DFT results

When a B atom occupying a Si lattice site (BSi) in SnGeSi in #164 (1 out of 8) is calculated with PBE, the DOS within ~0.4 eV of EF is 0.118 states/eV per atom.
We ran r²SCAN+SOC on ThAl2Pt in Cmcm and found that its DOS within ~0.4 eV of EF is 0.556 states/eV per atom.
When TlInGeCl3I3 in #160 is calculated with revPBE (remark: doubtful: the gap is so narrow that the bands may be inverted), the hole effective mass mh* harmonically averaged over directions is 1.151 m_0.
When VSn3O8 in #71 is calculated with PBE, the average distance d_avg from Sn to the 6 nearest atoms is 2.088 Å.
When a FeTi2S4(001) slab in #12 (15.0-Å-thick slab) is calculated with MACE-MPA-0 (machine-learned potential), the E_surf is 1.28 J m⁻².
When a CdZnSSe(11-20) slab in #156 (4.0-Å-thick slab) is calculated with PBE (remark: doubtful: it includes the strain energy of another functional's geometry), the E_surf is 0.24 J m⁻².
When a vanadium atom occupying a W lattice site in WMoO6 in #63 (1 out of 4) is calculated with PET-MAD-S 1.6 (machine-learned potential), the ΔE_sub is 1.57 eV.
When a V2MnCo(110) slab in #123 (4.0-Å-thick slab) is calculated with PBEsol, the average nearest-neighbor distance ⟨dNN⟩ is 2.310 Å, the film thickness (nucleus to nucleus) is 2.021 Å and the minimum distance between any two atoms is 2.303 Å.
We ran HSE06@PBE on the (010) surface of Sn3Ge3SeS2Te3 in Cm (6.2 Å film) and found that its EA is 3.84 eV.
When a CuVOTe(100) slab in #129 (5.4-Å-thick slab) is calculated with PBEsol, the average nearest-neighbor distance ⟨dNN⟩ is 2.221 Å, the film thickness (nucleus to nucleus) is 4.955 Å and the minimum distance between any two atoms is 1.915 Å.
When a Te atom occupying a Sb lattice site (TeSb) (site 3 of 4) in In3GaSb4 in #156 (doped with 25% tellurium) is calculated with PBE+D3, the DOS within ~0.4 eV of EF is 0.219 states/eV per atom.
We ran PBEsol on FeCo2NiPd4 in #6 and found that its average volume per atom is 12.8 Å^3/atom.
We ran vdW-DF-cx on Sn3Si4 in #160 (remark: doubtful: it includes the strain energy of another functional's geometry) and found that its E_form is 0.20 eV per atom.
When Sb substituting for Zr in HfZrO4 in C2/m (16.7% Sb) is calculated with r²SCAN+D3(BJ), the M_tot per cell is 1 μ_B and the maximum atom-resolved spin moment is 0.158 μ_B.
We ran LDA on a neutral Cd monovacancy (VCd) in a sheet of CdCl2 (cadmium chloride) (supercell of 36 atoms) and found that its M_tot per cell is 1.99 μ_B and its maximum atom-resolved spin moment is 0.238 μ_B.
When the (010) surface of In2GaPAs2 in Cm (6.2 Å film) is calculated with revTPSS, the IP is 5.04 eV.
When a nanosheet of Sb2Se3 (antimony selenide) in #62 (3 layers thick) is calculated with PBE+D3(BJ), the EA is 4.22 eV. Experimentally, Sb2Se3 (Pnma) has an electron affinity of 4.15 eV.
When In3AlSb3As in #47 is calculated with PBEsol, the DOS within ~0.4 eV of EF is 0.508 states/eV per atom.
When a neutral N monovacancy (VN) in Hf4C3N in #221 (relative to the pure elements, supercell of 32 atoms) is calculated with MACE-MPA-0 (machine-learned potential), the defect formation energy is 4.33 eV.
When a neutral Ni antisite on the Ru site (NiRu) in RuNi in #166 (32-site supercell, μ_Ru at the Ru-rich limit) is calculated with PET-OMAD-S (machine-learned potential), the defect formation energy is -0.65 eV.
When a nanosheet of α-germanium selenide (1-layer slab) is calculated with LDA, the IP is 4.81 eV. Measurements on GeSe (orthorhombic (GeS-type, Pnma)) find an ionisation energy of 5.47 eV (photoemission).
When NiIrGe in #129 is calculated with PBEsol, the DOS within ~0.2 eV of EF is 0.889 states/eV per atom.
We ran PBE on Ta2AsP in #44 (remark: doubtful: the average over energy may be far from the value at the Fermi level itself, and can even change the other way) and found that its DOS within ~0.4 eV of EF is 0.205 states/eV per atom.
We ran PET-MAD-S 1.6+D3(BJ) (machine-learned potential) on a nanosheet of PbHgTe2 in #156 (1-layer slab) and found that its cleavage energy is 0.27 J m⁻².